We ran LAK on Ta2V2TiC5 (I4/mmm) (remark: doubtful: it includes the strain energy of another functional's geometry) and found that its heat of formation is -0.64 eV/atom.
When Hg2MgTe3 (Imm2) is calculated with PET-OMat-S (machine-learned potential), the heat of formation is -0.39 eV/atom.
We ran DFT-PBE on Sn$_4$Cu$_4$AgAu$_3$ (Amm2) (remark: doubtful: it includes the strain energy of another functional's geometry) and found that its heat of formation is -0.04 eV/atom.
When W2MoHfS8 (P3m1) is calculated with PBE+D3(BJ), the heat of formation is -1.05 eV/atom.
We ran DFT-PBEsol on WGeO4 (I-4m2) and found that its heat of formation is -1.84 eV/atom.
When ReVSTe$_3$ (P3m1) is calculated with PBE+D3(BJ), the heat of formation is -0.23 eV/atom.
We ran PET-OMat-S (machine-learned potential) on Nb$_3$Hf$_3$CN$_5$ (P4mm) and found that its heat of formation is -1.28 eV/atom.
When ordered PbHf$_{0.5}$Ti$_{0.5}$O$_3$ (P4mm) is calculated with SevenNet-l3i5+D3(BJ) (machine-learned potential), the heat of formation is -2.50 eV/atom.
When MoW$_2$GeSi$_5$ (Cm) is calculated with AM05 (remark: doubtful: it includes the strain energy of another functional's geometry), the heat of formation is -0.46 eV/atom.
When B2NAs (P-6m2) is calculated with rev-vdW-DF2, the heat of formation is 0.68 eV/atom.
We ran MACE-MPA-0 (machine-learned potential) on SrTiO3 (Amm2) and found that its heat of formation is -3.30 eV/atom. When SrTiO3 (Pm-3m) is measured, the formation enthalpy is -1671 kJ/mol (298 K, Kubaschewski's thermochemical tables).
We ran PW91 on CaMnO3 (P63/mmc) (remark: not the ground state; doubtful: it includes the strain energy of another functional's geometry) and found that its heat of formation is -2.44 eV/atom. In the lab, CaMnO3 (Pnma) shows a formation enthalpy of -1238 kJ/mol (powder).